Simulation summary

Lu$_2$SbO$_2$ (I4/mmm, No. 139) by r2SCAN => cell volume per atom 18.4 Å³ per atom
zinc-blende InP (F-43m) by HSE06 => cell volume per atom 25.7 Å³ per atom; vs measured: volume = 25.27 Å³/atom (diffraction)
CaMg$_2$P$_2$O$_8$ (R$\bar{3}$, No. 148) by PBEsol => cell volume per atom 10.6 Å³ per atom
Fe$_4$HfSi$_3$ (P4/mmm, No. 123), biaxially strained by -3% in the (001) plane by SCAN => cell volume per atom 10.8 Å³ per atom